Calculated properties

Q: What does DFT (PBEsol) give for RuBi2PbO6 (space group Pmm2) (at a pressure of 8 GPa)?
A: The volume is 14.2 Å³/atom.

Q: What does DFT (PBEsol) give for ordered W0.5Mo0.5N (space group C2/m) (+1.6% [010] uniaxial strain)?
A: The volume is 10.0 Å³/atom.

Q: What does DFT (PBEsol) give for wurtzite MgTe ((11-20) biaxial strain, ε = -1%)?
A: The volume is 33.1 Å³/atom.
Experiment gives unstrained MgTe (P63mc) a volume of 33.00 Å³/atom (diffraction).

Task: estimate the PET-OMAD-S (machine-learned potential) result for SnHgAgMg (space group F-43m).
Answer: volume 20.9 Å³/atom

Q: What does PET-OMat-S (machine-learned potential) give for VZrTe8 (space group P422) (+0.5% [110] uniaxial strain)?
A: The volume is 31.0 Å³/atom.

Q: What does DFT (PBEsol) give for Zn2SSe (space group P3m1) (+3% biaxial strain in the (0001) plane)?
A: The volume is 21.7 Å³/atom.

Task: estimate the rev-vdW-DF2 result for CdSiPCl (space group P3m1).
Answer: volume 24.0 Å³/atom

Task: estimate the DFT (PBE) result for Pd2Ge (space group P63/mmc).
Answer: volume 15.3 Å³/atom

Q: What does DFT (PBEsol) give for TaTiSiGe (space group Pmm2) ((010) biaxial strain, ε = -0.8%)?
A: The volume is 15.4 Å³/atom.

Task: estimate the r2SCAN meta-GGA result for Nb2TaN3 (space group Amm2).
Answer: volume 10.8 Å³/atom

Task: estimate the DFT (PBEsol) result for Sn5C3 (space group P-43m).
Answer: volume 19.9 Å³/atom

Q: What does DFT-LDA give for tetragonal CsO2 (space group I4/mmm) ((001) biaxial strain, ε = +2%)?
A: The volume is 21.7 Å³/atom.
Experimentally, unstrained CsO2 (I4/mmm) has a volume of 24.55 Å³/atom (diffraction).

Task: estimate the DFT (PBEsol) result for Mn3NiN (space group P4/mmm).
Answer: volume 10.2 Å³/atom
Experiment gives Mn3NiN (Pm-3m) a volume of 11.74 Å³/atom (diffraction).

Task: estimate the DFT (PBEsol) result for AlGaNP (space group Cm) ((001) biaxial strain, ε = -1.6%).
Answer: volume 14.8 Å³/atom

Q: What does DFT (PBEsol) give for CoFe2 (space group I4/mmm) (remark: not the ground state)?
A: The volume is 10.4 Å³/atom.

Q: What does PET-OMat-S (machine-learned potential) give for ZrCr3B2 (space group P6/mmm)?
A: The volume is 11.4 Å³/atom.

Task: estimate the DFT (PBEsol) result for ordered Cs0.5Li0.5Ta0.5Nb0.5O3 (space group R3m).
Answer: volume 13.3 Å³/atom

Task: estimate the revPBE result for Sn4PdAu3 (space group P-3m1).
Answer: volume 23.8 Å³/atom

Task: estimate the DFT (PBEsol) result for SnCoLa2O6 (space group P4/mmm) (at a pressure of 6 GPa).
Answer: volume 11.9 Å³/atom

Task: estimate the DFT-LDA result for CuAlSiSe4 (space group I-4).
Answer: volume 22.0 Å³/atom

Q: What does DFT-LDA give for MoPt5 (space group Cm) (+1% biaxial strain in the (001) plane)?
A: The volume is 14.8 Å³/atom.

Q: What does MACE-MPA-0 (machine-learned potential) give for hexagonal Ni2Si (at a pressure of 10 GPa)?
A: The volume is 10.5 Å³/atom.
Experiment gives Ni2Si (P63/mmc) at ambient pressure a volume of 10.22 Å³/atom (diffraction).

Q: What does DFT-LDA give for ZnHgSTe (space group R3m)?
A: The volume is 26.1 Å³/atom.

Task: estimate the PET-OMat-S (machine-learned potential) result for CdY2Se4 (space group Fd-3m) (at a pressure of 0.5 GPa).
Answer: volume 29.1 Å³/atom

Task: estimate the DFT (PBE) result for Ni3PdGe2Si2 (space group Pm) ((001) biaxial strain, ε = +1%).
Answer: volume 13.8 Å³/atom

Task: estimate the PET-OMat-S+D3(BJ) (machine-learned potential) result for AuCsTe (space group Pmma).
Answer: volume 39.2 Å³/atom
Measurements on it find a volume of 39.55 Å³/atom (diffraction).

Task: estimate the DFT (PBE) result for ordered Sc0.25Al0.75N (space group P-43m).
Answer: volume 11.6 Å³/atom

Q: What does DFT (PBE) give for rock-salt TiN?
A: The volume is 9.6 Å³/atom.
Experimentally, it has a volume of 9.49 Å³/atom (diffraction).

Task: estimate the DFT (PBEsol) result for Ta2NbN3 (space group Imm2) (+2.4% biaxial strain in the (001) plane).
Answer: volume 11.6 Å³/atom

Q: What does MACE-MPA-0 (machine-learned potential) give for TaTiSi2 (space group Immm)?
A: The volume is 15.1 Å³/atom.

Task: estimate the DFT (PBEsol) result for VTi7 (space group P-6m2) ((0001) biaxial strain, ε = +2%).
Answer: volume 16.6 Å³/atom

Task: estimate the PET-OMAD-S (machine-learned potential) result for ScGaN2 (space group C2/m).
Answer: volume 10.3 Å³/atom